Calculated properties

According to DFT-PBE, a neutral vacancy on the rhenium sublattice (V_Re) in WReO6 (P4/mmm) (pure-element reservoirs, 32-atom supercell) has a defect formation energy of 12.49 eV.
According to PET-MAD-S 1.6 (machine-learned potential), a substitutional hafnium impurity at the scandium site (Hf_Sc) (site 4 of 4) in Sc7InN8 (C2/m) (1 out of 21) has a substitution energy of -0.22 eV.
At the DFT-PBEsol level, a substitutional zinc impurity at the gallium site (Zn_Ga) (site 2 of 3) in Ga5InN6 (R3) (20% Zn doping) (remark: doubtful) shows a net spin moment of the cell of 0.115 μB and a largest spin moment on one atom of 0.023 μB.
At the PET-OMat-S+D3(BJ) (machine-learned potential) level, a nanosheet of BiSb3Te3Se3 shows an energy of mixing from BiSb3Te6 and BiSb3Se6 as such sheets of 9.312 meV/atom.
According to DFT-PBE, Ba4HgCdSn2(10-10) (R-3m) (d_slab = 5.2 Å) has a work function of 2.33 eV.
At the DFT-PBEsol level, wurtzite mercury selenide(10-10) (P6_3mc) (d_slab = 3.8 Å) shows an electron affinity of 4.45 eV.
According to DFT-PBEsol, gold(III) oxide (Fdd2) (remark: doubtful) has an energy of formation of -0.01 eV/atom. When it is measured, the formation enthalpy is -13 kJ/mol, or -0.027 eV per atom (by differential scanning calorimetry).
According to DFT-PBEsol, wurtzite cadmium telluride(11-20) (P6_3mc) (d_slab = 11.7 Å) (remark: doubtful: it includes the strain energy of another functional's geometry) has a surface energy of 0.24 J/m2.
At the DFT-HSE06 level, a sheet of 2H-WTe2 (P63/mmc) (3 layers) shows an ionization energy of 4.95 eV.
At the PBE+D3(BJ) level, a neutral tellurium antisite on the selenium site (Te_Se) in Ga2TeSe (P-6m2) (32-site supercell) shows a mean outward shift of the defect site's first shell of neighbours of 0.067 Å and a largest shift of a host atom of 0.067 Å.
At the optB88-vdW level, Al substituting for Sn (next to 4 Ge) in Sn3CGe2 (P3m1) (1 in 12) (remark: doubtful: it includes the strain energy of another functional's geometry) shows a substitution energy of -0.53 eV.
At the mBJ level, tausonite (strontium titanate) shows a computed band gap of 2.79 eV. In the lab, it shows a band gap of 3.2 eV (298 K).